Simulation summary

* 1T-nickel ditelluride: PBE+D3(BJ) DOS near E_F (about ±0.2 eV) 0.526 states/eV per atom, avg. Fermi velocity v_F 6.304 10⁵ m/s
* cadmium ferrite (CdFe2O4): DFT-PBE (remark: not the ground state) magnetization M 1.4 μB/atom
* NaAgClBr (space group R3m), +1.5% biaxial strain in the (0001) plane, other dimensions held: MS2 theoretical minimum direct band gap 2.704 eV
* Ge3Si3N8 (space group P-6), +3.6% biaxial strain in the (0001) plane, other dimensions held: DFT-PBE (remark: doubtful) orientationally averaged effective hole mass (harmonic average) 2.116 m_e
* MnGeS2 (space group C2/m), -0.5% biaxial strain in the (001) plane: LDA (VWN)+U max. atomic spin moment m_s 4.452 μ_B
* Al3GaO6 (space group R3): SevenNet-l3i5 (machine-learned potential) volume 9 A^3/atom
* ordered AlSe0.5S0.5, isolated sheet: DFT (LDA) lowest zone-center optical phonon frequency (negative if imaginary) 72.28 cm^-1
* Ba2SrZr3O9 (space group P4/mmm): DFT-r2SCAN volume 15 A^3/atom
* ordered Si0.5Ge0.5 (space group C2/m), -1.5% biaxial strain in the (100) plane: PET-OMat-S (machine-learned potential) volume 21 A^3/atom
* TaReSi (space group Ima2), +1.5% biaxial strain in the (100) plane, other dimensions held: DFT-r2SCAN average nearest-neighbor distance 2.551 angstrom, minimum first-shell coordination distance d_min of Re 2.440 angstrom
* TiWRh3Co3 (space group P-4m2): DFT-PBE volume 13 A^3/atom
* SnSSe, isolated sheet: PET-MAD-S 1.6+D3(BJ) (machine-learned potential) lowest zone-center optical phonon frequency (negative if imaginary) 133.6 cm^-1
* ordered Ta1.5Nb0.5O5 (space group Pm), -1.2% biaxial strain in the (001) plane: PET-OMAD-S (machine-learned potential) volume 14 A^3/atom
* CdTiSb2 (space group P3m1), on the lattice of CdZrSb2: SCAN (remark: doubtful) DOS near E_F (about ±0.2 eV) 0.420 states/eV per atom
* cerium tritelluride, isolated sheet, +2% biaxial strain in its plane: WC max. atomic spin moment m_s 0.651 μ_B
* ordered In0.5Sc0.25Al0.25N (space group Pm): DFT-HSE06 theoretical minimum direct band gap 2.069 eV
* TiPt2NiSi4 (space group Pm): DFT-PBE heat of formation -0.5 eV per atom
* CuSn2SbBr8 (space group P4mm): rev-vdW-DF2 heat of formation -0.6 eV per atom
* Cs2AgScCl6 (space group Fm-3m): DFT-PBE (remark: without LO-TO splitting) maximum zone-center phonon frequency (no LO-TO splitting) 278 cm^-1
* Fe3Si (space group Fm-3m): DFT-PBE magnetization M 1.3 μB/atom [experiment: saturation moment per atom = 1.27 μB (D0_3, 6.5 K, bulk, prepared at 800 C)]
* niobium mononitride (space group P63mc): DFT-PBEsol volume 13 A^3/atom [experiment: NbN (Fm-3m): volume = 10.52 Å³/atom (diffraction)]
* ScAl3O6 (space group P-3m1), at 8 GPa: PET-MAD-S 1.6 (machine-learned potential) volume 9 A^3/atom
* GeSi2O6 (space group C2), +0.5% biaxial strain in the (100) plane: DFT-PBE unit-cell parameter a 8.780 angstrom, lattice parameter b 5.025 angstrom, c-axis length 5.614 angstrom, theoretical density 3.014 g/cm³, average nearest-neighbor distance 1.656 angstrom, minimum first-shell coordination distance d_min of O 1.638 angstrom
* sodium tetrafluoroantimonate (space group R-3m): WC (remark: doubtful) electron band mass 1.38 m_e